We ran r²SCAN on PtAs (platinum arsenide) (#164) and found that its E_f is -0.40 eV atom⁻¹.

When BaIrGe3 (barium iridium germanide) (#107) is calculated with r²SCAN, the E_f is -0.56 eV atom⁻¹.

When Hf2NbTe2 (I4/mmm) is calculated with r²SCAN+D4, the E_f is -0.69 eV atom⁻¹.

When SrCu(SO3)2 (C2/c) is calculated with r²SCAN+U, the E_f is -1.78 eV atom⁻¹.

We ran optB86b-vdW on YCI (#12) and found that its E_f is -0.95 eV atom⁻¹.

When La2Al2Ge3 (lanthanum aluminum germanide) (#166) is calculated with r²SCAN, the E_f is -0.67 eV atom⁻¹.

We ran r²SCAN on Dy2RhGa3 intermetallic (#8) and found that its E_f is -0.84 eV atom⁻¹.

We ran r²SCAN on Cu6MnNbSe8 (F-43m) and found that its E_f is -0.48 eV atom⁻¹.

When CaAu2In intermetallic (#194) is calculated with r²SCAN, the E_f is -0.68 eV atom⁻¹.

When Pd3Pb intermetallic (#221) is calculated with r²SCAN, the E_f is -0.32 eV atom⁻¹. When it is measured, the formation enthalpy is -118 kJ/mol, or -0.307 eV per atom (give or take 0.032, by direct synthesis calorimetry).

When LiYbSb (Pnma) is calculated with r²SCAN+rVV10, the E_f is -1.06 eV atom⁻¹.

We ran r²SCAN+rVV10 on CuMg2AlSe4 (copper magnesium aluminum selenide) (#82) and found that its E_f is -1.08 eV atom⁻¹.

We ran r²SCAN+U on calcite-type FeBO3 and found that its E_f is -2.19 eV atom⁻¹.

When Co2CuGe2 (cobalt copper germanide) (#51) is calculated with r²SCAN, the E_f is -0.06 eV atom⁻¹.

We ran r²SCAN+rVV10 on ordered Mg0.5Cd0.5SiAs2 (#82) and found that its E_f is -0.30 eV atom⁻¹.

We ran r²SCAN on Li2AgGa2 intermetallic (#166) and found that its E_f is -0.26 eV atom⁻¹.

When Ba3MgTl (Cmcm) is calculated with r²SCAN+rVV10, the E_f is -0.26 eV atom⁻¹.

When Ba2InNbO6 (barium indium niobium oxide) (#225) is calculated with r²SCAN, the E_f is -2.91 eV atom⁻¹.

We ran HSE06 on Cd4OSe3 (#215) and found that its E_f is -0.75 eV atom⁻¹.

When SrCr3(P2O7)2 (P21/c) is calculated with r²SCAN+U, the E_f is -2.52 eV atom⁻¹.

When Hf4FeN2 (Cmcm) is calculated with r²SCAN, the E_f is -1.18 eV atom⁻¹.

When Ce2SeF4 (#166) is calculated with r²SCAN+D4, the E_f is -3.95 eV atom⁻¹.

When TiYSbO6 (#149) is calculated with HSE06, the E_f is -2.70 eV atom⁻¹.

We ran r²SCAN on Mg2Ni2Ge (magnesium nickel germanide) (#71) and found that its E_f is -0.30 eV atom⁻¹.